A (110) slab of SnFeRuZr (F4̄3m) (8.9 Å film) was studied in PBEsol+DMFT, where its largest screened d-shell local moment in the paramagnetic phase equals 1.747 Bohr magnetons, its largest instantaneous d-shell moment m_inst equals 2.291 Bohr magnetons and its m*/m_band equals 2.529.
Within HSE, a (100) slab of MoV₁₀ (C2/m) (15.9 Å film) is found to have a density of states N(E) averaged over approximately E_F ± 0.2 eV of 0.902 states/eV per atom.
Within r²SCAN, a neutral Zn-on-V antisite (7-fold site) in ZnV2O6 (Amm2) (36-atom cell) (remark: doubtful: the result may have an error that comes from the set-up or the analysis) is found to have a mean outward relaxation of the nearest neighbours around the defect of 0.392 angstrom.
3R-TaSe2 (R3m) was studied in rev-vdW-DF2, where its density of states N(E) averaged over approximately E_F ± 0.4 eV equals 0.669 states/eV per atom.
A (110) slab of Pb₄GeSe₅ (I4) (13.4 Å film) was studied in HSE, where its computed E_g equals 1.5 eV. Measurements on bulk Pb4GeSe5 (alloy, Fm-3m) find a band gap of 0.35 eV (300 K).
A (112̄0) slab of FeRbO₆I (P312) (10.1 Å film) was studied in rMS-RPBEl (remark: doubtful: it includes the strain energy of another functional's geometry), where its E_surf equals 0.6 J m⁻².
Ga₃CuBa (I4mm) was studied in GGA-PBEsol, where its density of states N(E) averaged over approximately E_F ± 0.4 eV equals 0.443 states/eV per atom.
A (110) slab of Ta₂TiC₂ (C2/c) (17.7 Å film) was studied in r²SCAN, where its E_surf equals 3.5 J m⁻².
Within HSE, Si substituting for Ga (Si_Ga) (site 1 of 3) in Ga₄Cu₃Sr₂Ge (P4̄m2) (12.5% Si) is found to have a density of states N(E) averaged over approximately E_F ± 0.4 eV of 0.325 states/eV per atom.
Within GGA-PBEsol, Mo₂W₂TiTa (I4/mmm) is found to have an aggregate compressional wave velocity V_P of 5.154 km s⁻¹, a speed of sound (shear waves, polycrystal) of 2.497 km s⁻¹ and a Debye temperature (elastic) of 333.6 K.
Within r2SCAN-L, NiTiGe₂ (P4/nmm) is found to have a density of states N(E) averaged over approximately E_F ± 0.2 eV of 0.750 states/eV per atom.
NiPtFeMo (I4̄m2) was studied in HSE12s, where its computed E_g equals 0.0 eV.
N substituting for O (N_O) (site 2 of 4) in VP₂O₇ (P1) (1 in 28) was studied in DFT-LDA, where its net spin magnetic moment per cell equals 3 Bohr magnetons and its maximum local spin moment equals 1.086 Bohr magnetons.
ZnRb₄P₂ (R3̄m) was studied in PET-MAD-S 1.6 (machine-learned potential), where its bulk modulus K equals 16 GPa.
Within mTASK, Ta substituting for Y (Ta_Y) in 2H-CuYO₂ (25% Ta) (remark: doubtful) is found to have a computed widest band gap in the vicinity of the Fermi level of 0.532 eV. Measurements on undoped CuYO2 (phase not stated) find an optical gap of 3.5 eV.
Zn₂AgLa (Pnma) was studied in SOGGA, where its computed E_g equals 0.0 eV.